[r2SCAN+rVV10] BiSb2S5 (space group Ama2, orthorhombic): cell volume per atom = 25.3 Å³ per atom
[DFT (r2SCAN)] Cd2Na2OTe2 (space group C2/m, monoclinic): cell volume per atom = 25.6 Å³ per atom
[DFT (r2SCAN)] CuMn2LiAs2 (space group P-4m2, tetragonal): cell volume per atom = 17.0 Å³ per atom
[DFT (r2SCAN)] AlIn2O4 (space group R-3m, rhombohedral): cell volume per atom = 12.1 Å³ per atom
[r2SCAN+rVV10] RuNbInS5 (space group P1, triclinic): cell volume per atom = 19.4 Å³ per atom
[r2SCAN+rVV10] Ta3Sb4 (space group C2/m, monoclinic): cell volume per atom = 21.8 Å³ per atom
[DFT (r2SCAN)] Ta3TiGa3Sr5O18 (space group P3, trigonal): cell volume per atom = 12.3 Å³ per atom
[DFT (r2SCAN)] RaNaP (space group Pnma, orthorhombic): cell volume per atom = 30.1 Å³ per atom
[DFT (r2SCAN)] TcHfLa2O7 (space group C222_1, orthorhombic): cell volume per atom = 14.3 Å³ per atom
[DFT (r2SCAN)] AlPt3O2 (space group P-3m1, trigonal): cell volume per atom = 12.2 Å³ per atom
[r2SCAN+rVV10] TaInS4 (space group P2_1/c, monoclinic): cell volume per atom = 21.5 Å³ per atom
[DFT (r2SCAN)] Rh5Co3 (space group R-3m, rhombohedral): cell volume per atom = 12.9 Å³ per atom
[DFT (r2SCAN)] L12 GaFe3: cell volume per atom = 12.1 Å³ per atom; vs experiment: volume 12.67 Å³/atom (diffraction)
[DFT (r2SCAN)] In3C2 (space group P-3m1): cell volume per atom = 17.8 Å³ per atom
[hybrid DFT (HSE06)] MoScO4F (space group C2/c, monoclinic): cell volume per atom = 16.8 Å³ per atom
[DFT (r2SCAN)] CrSc3C2N2 (space group P6_3/mmc, hexagonal): cell volume per atom = 10.9 Å³ per atom